compound & space group & system & theory & remark & calculated band gap [eV] & measured \\
\hline
CuAu-ordered Ga$_2$PAs & - & - & HSE06@PBE & - & 1.85 & Ga2PAs (alloy, F-43m): band gap 2.0 eV (300 K) \\
Pb$_2$FeSe$_2$Te & P3m1 & - & PBEsol & - & 0.00 & - \\
HgZnSSe & P3m1 & - & SCAN & - & 0.50 & - \\
HfZrS$_2$SeTe & Pm & 2/2 superlattice & r2SCAN+D3(BJ) & - & 0.00 & - \\
WMoSeSTe2 & P3m1 & 1 + 1 superlattice & HSE06 & - & 0.88 & - \\
GeSc2Se2Te2 & - & sheet, two layers, turned 180°, Se over Se & HSE06 & doubtful: the step to a band edge, which was taken from another method's bands, may not hold here & 0.00 & - \\
WSeTe & - & freestanding sheet & HSE06@PBE & - & 1.93 & - \\
In$_3$AlAs$_2$P$_2$ & Pmm2 & 2/2 superlattice & PBE & - & 0.37 & - \\
Ga$_2$SeS & - & freestanding sheet & PBE+D3(BJ) & - & 2.26 & - \\
WSSe & - & freestanding sheet, untwisted bilayer, Se facing a hollow of the other layer & r²SCAN & - & 1.21 & - \\
PtSe$_2$ & - & freestanding sheet, bilayer, parallel stacking, Se over Pt & HSE06 & - & 1.25 & - \\
ZrTi & P$\bar{3}$m1 & 2/2 superlattice & AM05 & - & 0.00 & - \\
InGaSSe & - & sheet, two layers, turned 180°, Se over a hollow & PBE+D3(BJ) & - & 1.10 & - \\
Li$_2$TeO$_3$ & Cc & - & WC & - & 2.66 & - \\
In$_3$AlAs$_4$ & Cm & - & PBE & - & 0.15 & - \\
InTe & - & freestanding sheet, 2L, θ = 180°, Te-over-hollow registry & PBEsol+D3 & - & 0.87 & - \\
Bi2Se2Te & - & sheet, two layers, parallel, Se over Se & LAK & - & 1.46 & - \\
In$_2$AlGaAs$_2$Bi$_2$ & Pmm2 & 2/2 superlattice & PBE & - & 0.00 & - \\
NaCl-type LiBr & - & - & WC & - & 4.94 & band gap 7.9 eV \\
Li$_2$BiSbS$_4$ & P4/mmm & 1/1 superlattice & PBEsol & - & 0.00 & - \\
Rb$_2$Au$_6$P$_2$IBr & P3m1 & 1/1 superlattice & AM05 & doubtful: the gap is so narrow that the bands may be crossed or inverted & 0.10 & - \\
Cs$_2$CdPbBr$_6$ & P4/mmm & 1/1 superlattice & HSE06@PBE & - & 1.42 & - \\
InGaS$_2$ & - & freestanding sheet, bilayer, one layer rotated by 180°, S directly above Ga & HSE06+D3(BJ) & - & 2.24 & - \\
In$_2$Ga$_2$Sb$_3$P & Cmm2 & 1/1 superlattice & r2SCAN+SOC & - & 0.00 & - \\
MnPtTe2 & Pmma & - & HSE06 & - & 0.00 & - \\
SrNaInHg & P4/mmm & 2/2 superlattice & r2SCAN+SOC & - & 0.00 & - \\
MgO & F-43m & - & GW (G0W0 from PBE) & - & 5.93 & MgO (Fm-3m): band gap 7.7 eV (direct, optical) \\
La$_6$LuSc & Pmm2 & 3/3 superlattice & r²SCAN & - & 0.00 & - \\
TaAlAg2 & Pccm & 2 + 2 superlattice & PBE & - & 0.00 & - \\
Sr$_2$SeS & P4/mmm & 1/1 superlattice & HSE06@PBE & - & 3.34 & - \\
KTlPb$_2$I$_6$ & Amm2 & 1/1 superlattice & HSE06@PBE & - & 2.90 & - \\
wurtzite AlAs & - & - & HSE06@PBE & - & 2.36 & AlAs (F-43m): band gap 2.15 eV (300 K) \\